Simulation summary

compound & space group & case & theory & remark & result & experimental value \\
\hline
Li$_3$N (lithium nitride) & Pm-3m & +2% [001] uniaxial strain & hybrid DFT (HSE06) & - & theoretical electronic band gap 1.64 eV & unstrained Li3N (P6/mmm): band gap 2.2 eV (300 K) \\
Mo$_3$SnS$_7$Te & P3m1 & - & optB88-vdW & - & theoretical electronic band gap 0.00 eV & - \\
YAt$_3$ & Cmcm & - & HSE06+D3(BJ) & - & frequency of the highest optical mode at Γ in the computed cell 173.5 1/cm & - \\
Li$_2$TlSbBr$_6$ & R-3 & - & hybrid DFT (HSE06) & - & theoretical electronic band gap 3.13 eV & - \\
ordered In$_{0.5}$Al$_{0.5}$P & P-4m2 & (100) in-plane biaxial strain of +1.5% & DFT (r2SCAN) & - & static dielectric constant κ 11.2 & - \\
NiGaO$_3$ & P6$_3$/mmc & (11-20) in-plane biaxial strain of -1% & DFT (LDA) & - & magnetic moment per atom 0.20 μB per atom & - \\
Cs2SnCl2I2 & I4/mmm & +1.6% biaxial strain in the (100) plane, other dimensions held & HISS+SOC & - & wavenumber of the lowest-lying optical phonon at the Brillouin zone centre (negative if imaginary) -114.4 1/cm & - \\
LiNbO3-type zinc metatitanate & R3c & +3% equibiaxial strain in (0001), other strain components zero & DD-r2SCANH & - & theoretical minimum direct energy gap 5.151 eV & unstrained ZnTiO3 (R-3): band gap 3.1 eV \\
Hf$_3$STe$_3$Se$_2$ & P1 & - & optB88-vdW & - & mean density of states in a window of roughly ±0.4 eV centred on E$_F$ 0.161 states/eV per atom & - \\
Ta8Ge3C & P422 & - & DFT (r2SCAN) & - & wavenumber of the lowest-lying optical phonon at the Brillouin zone centre (negative if imaginary) 65.64 1/cm & - \\
ordered Hf$_{0.5}$Ti$_{0.5}$N & I4$_1$/amd & - & SevenNet-0 (machine-learned potential) & without LO-TO splitting & maximum zone-center phonon frequency (no LO-TO splitting) 456 1/cm & - \\
Cd3Zn3S2Se4 & P3m1 & - & PET-OMat-S (machine-learned potential) & - & wavenumber of the lowest-lying optical phonon at the Brillouin zone centre (negative if imaginary) 26.10 1/cm & - \\
In$_2$Al$_5$Sb$_4$As$_3$ & R3m & - & AM05 & - & electron band mass 0.04 m_e & - \\
BaMgAg2Au & Imm2 & - & DFT-PBEsol & - & ρ 7.984 g/cm³; average nearest-neighbour interatomic distance 2.889 Å; unit-cell edge length a 4.239 Å; b-axis length 4.424 Å; unit cell dimension c 12.74 Å; mean Au-site bond distance (CN = 5) 2.803 Å & - \\
CdSbP & C2 & - & MACE-MPA-0 (machine-learned potential) & - & cell volume per atom 27.9 Å³ per atom & - \\
Ni$_2$RhAl & P4/mmm & - & PBEsol+DMFT & - & max. long-lived d moment (PM state) 0.207 μB; maximum instantaneous local moment of a d shell 1.141 μB; mass enhancement m*/m 1.671 & - \\
Zr$_2$PtS$_4$Se$_2$ & P3m1 & - & MACE-MPA-0+D3(BJ) (machine-learned potential) & - & wavenumber of the lowest-lying optical phonon at the Brillouin zone centre (negative if imaginary) 20.65 1/cm & - \\
Ti$_2$RhAl$_3$ & P3m1 & - & vdW-DF-C09 & - & E$_f$ -0.31 eV atom⁻¹ & - \\
InS & Pnnm & -1.2% biaxial strain in the (100) plane & PBEsol on HSE06 bands+SOC & - & 300 K electron mobility averaged over x, y and z 90.39 cm²/Vs; mean μ$_e$ in the strained plane at 300 K 114.5 cm²/Vs; out-of-plane electron mobility at 300 K under in-plane strain 42.08 cm²/Vs; directionally averaged hole mobility at 300 K 54.10 cm²/Vs; μ$_p$ (∥ strained plane, avg., 300 K) 41.59 cm²/Vs; μ$_h$,⊥ (⊥ to strained plane, T = 300 K) 79.11 cm²/Vs & unstrained InS (Pnnm): electron mobility 50 cm²/(V s) (single crystal, 295 K, Hall mobility, Hall effect) \\
ordered Cs$_{0.5}$Rb$_{0.5}$Se & Pmc2$_1$ & - & DFT (r2SCAN) & - & static dielectric constant κ 7.6 & - \\
GaAl2BSb4 & P3m1 & - & DFT-PBEsol & metallic, and in good metals electrons carry most of the heat; the lattice part leaves out scattering by electrons, so may be too high & wavenumber of the lowest-lying optical phonon at the Brillouin zone centre (negative if imaginary) 36.76 1/cm; Tr(κ$_L$)/3 at 300 K 14.62 W/m-K; lattice contribution to the thermal conductivity normal to the c axis at 300 K 16.48 W/m-K; average κ$_L$ at 300 K (isotopically pure) 14.97 W/m-K & - \\
Mn$_8$N & Fm-3m & - & DFT-PBEsol & doubtful & bulk modulus B 234 GPa & - \\
Na$_2$Li$_2$CaP$_2$ & R-3m & -2.4% [1-100] uniaxial strain & DFT-PBEsol & doubtful & mean clamped-ion dielectric constant 7.810; mean long-wavelength refractive index 2.795 & - \\
TiNb$_3$C$_2$P$_2$ & P3m1 & - & MACE-MPA-0 (machine-learned potential) & without LO-TO splitting & maximum zone-center phonon frequency (no LO-TO splitting) 537 1/cm & - \\